Simulation summary

## Ge2P2Te, freestanding sheet, in-plane strain: +1.2%, biaxial
MACE-MPA-0 (machine-learned potential) results
lowest q = 0 optical phonon frequency ν_opt (minus sign if imaginary): 16.90 cm-1

## ordered Cd0.5Hg0.5Te in P-4m2, No. 115
Stillinger-Weber (force field) results
mean atomic volume: 33.8 Å^3/atom

## indium(I) bromide, freestanding sheet
r2SCAN results
ΔH_f: -0.80 eV per atom

## Ni2AlAs in Pmc21, No. 26, +3% (100) biaxial strain, out-of-plane dimension fixed
PBE results
N(E) within ~0.2 eV of E_F: 0.391 states/eV per atom

## tetragonal CsO2 in I4/mmm, +1% biaxial strain in the (001) plane
PBEsol results
calculated E_g: 0.00 eV

## NaCl-type indium phosphide
HSE06+D3(BJ) results
calculated E_g: 0.00 eV
lab value: InP (F-43m): band gap = 1.3 eV (300 K)

## potassium iron(II) fluoride in P4/mmm, No. 123
PBEsol results
N(E) within ~0.4 eV of E_F: 0.668 states/eV per atom
maximum local spin moment: 3.611 Bohr magnetons
lab value: KFeF3 (perovskite, Pm-3m): ordered moment = 4.4 μB (for Fe, neutron diffraction)

## Cd3SeTe2 in Imm2, +2.25% biaxial strain in the (001) plane, other dimensions held
PBEsol results
directionally averaged hole effective mass (harmonic mean): 0.110 m_0
mean biaxial stress (tension positive): 1.938 GPa

## Cu2GaAlSe4 in I-4, No. 82, +3% axial strain along [100] at fixed cross-section
PET-OMAD-S (machine-learned potential) results
E(ε) − E(0): 5.246 meV per atom
σ_uniaxial (tensile > 0): 2.593 GPa

## ScInNb2S4Se4, freestanding sheet, in-plane strain: +1%, biaxial
r2SCAN results
E(ε) − E(0): 1.196 meV per atom
avg. in-plane σ_2D (tension > 0): 0.575 N/m

## TaNbO5 in Pm, No. 6, +1.2% (010) biaxial strain
PBE results
largest Ta–ligand distance in the first coordination shell: 2.195 Å
ε_⊥ (normal to the (010) plane): -0.356 %

## cupric oxide in P63mc, No. 186
PBE results
mean atomic volume: 11.6 Å^3/atom
lab value: CuO (C2/c): volume = 10.13 Å³/atom (diffraction)

## zirconium disulfide in P21/c, No. 14
LDA results
calculated minimum direct energy gap: 0.754 eV

## CdSn5O6, freestanding sheet
HSE06@PBE results
calculated E_g: 2.38 eV

## ordered GaAs0.5Sb0.5 in Cm, No. 8
PBEsol results
average of the 6 shortest interatomic distances from the Ga site: 2.825 Å

## 2H-MoTe2 in P63/mmc, +0.75% biaxial strain in the (0001) plane
LDA results
calculated E_g: 0.65 eV
lab value: unstrained MoTe2 (2H, P63/mmc): band gap = 1.0 eV

## platinum dioxide, freestanding sheet
PBEsol results
electron affinity: 5.23 eV

## cubic perovskite sodium tantalate, applied [110]–[001] shear of +3%
PBE0@PBE results
calculated E_g: 4.76 eV
lab value: unstrained NaTaO3 (perovskite, Pnma): band gap = 4.0 eV (powder, solid-state synthesis at 850 °C)

## TaWCo6 in Fm-3m
LDA results
calculated E_g: 0.00 eV

## CsCoF3 in C2, No. 5
PBE+U results
calculated E_g sampled on the k-grid (possibly larger than the full-zone gap, set to 0 when less than 0.1 eV): 3.07 eV

## Ti8CN3 in C222, No. 21, at a pressure of 4 GPa
PBEsol results
largest C–ligand distance in the first coordination shell: 2.066 Å
volume change: -2.036 %

## Ba2LaCu2TaO8 in P4/mmm
PBEsol results
mean atomic volume: 13.3 Å^3/atom
lab value: volume = 13.55 Å³/atom (diffraction)

## Ag9CuIn2Sn4 in Cm, No. 8, +3% axial strain along [100] at fixed cross-section
MACE-MPA-0 (machine-learned potential) results
E(ε) − E(0): 3.617 meV per atom
σ_uniaxial (tensile > 0): 1.793 GPa

## 1:2 ordered perovskite barium magnesium niobate, -3.6% axial strain along [0001] at fixed cross-section
PBEsol results
electron band mass: 0.66 m_0